We ran r²SCAN+rVV10 on Cd2Hg3ZnSe3Te3 (space group Cm) (remark: doubtful: it includes the strain energy of another functional's geometry) and found that its excess enthalpy over a mechanical mixture of Cm Cd5ZnSe3Te3 and Cm Hg5ZnSe3Te3 is -1.460 meV atom⁻¹. We ran DFT (PBE) on a (111)-oriented c-elemental silicon surface (12.6-Å-thick slab passivated with hydrogen) and found that its computed bandgap is 1.0 eV. Experimentally, bulk Si (diamond cubic, Fd-3m) has a band gap of 1.1 eV. When a (11-20)-oriented Pb3SSeTe surface (space group P3m1) (film thickness 8.9 Å) is calculated with HSE06@PBE, the electron affinity (EA) is 3.4 eV. When the point defect Sb(Si) in sinoite (disilicon dinitride oxide) (sublattice concentration 1/12) is calculated with DFT-LDA, the total spin magnetic moment of the cell is 1 μ_B and the maximum local spin moment is 0.197 μ_B. We ran DFT (PBEsol) on the point defect V(Mg) (q = 0) in chalcopyrite magnesium silicon nitride (32-site supercell) and found that its computed largest energy gap near the Fermi level is 2.532 eV and its computed energy of the lowest unoccupied state relative to the highest occupied state is 0.236 eV. Experiment gives undoped MgSiN2 (Pna21) a band gap of 5.6 eV (X-ray emission and absorption). When a sheet of boron nitride (space group P-6m2) (2 ML) is calculated with DFT-LDA, the harmonic mean of the directional hole effective masses is 1.329 m_0. We ran AM05 on MgZnSe2 (space group P63mc) and found that its formation energy from the elements is -0.9 eV/atom. We ran rev-vdW-DF2 on a neutral Te vacancy in trigonal Te (space group P3121) (27-atom cell, from the pure elements) (remark: doubtful: it includes the strain energy of another functional's geometry) and found that its formation energy is 0.9 eV. In the lab, Te (P3121) shows a vacancy formation energy of 0.8 eV (single crystal, approximate, from quenched-in acceptor concentration attributed to vacancies, quenching). We ran DFT-LDA on a sheet of TiSSe (space group P63mc) (2 layers) and found that its density of electronic states g(E) within roughly 0.2 eV on either side of the Fermi level is 0.274 states/eV per atom. We ran RPBE on HfTiGeSi3 (space group C2) and found that its density of electronic states g(E) within roughly 0.2 eV on either side of the Fermi level is 0.333 states/eV per atom. We ran PBE+D3(BJ) on tetradymite-type Bi2Te2Se (space group R-3m) and found that its volume per atom is 32 Å³/atom. When BaSeS (space group Cc) is calculated with DFT (PBE), the closest atom–atom distance is 2.293 Å.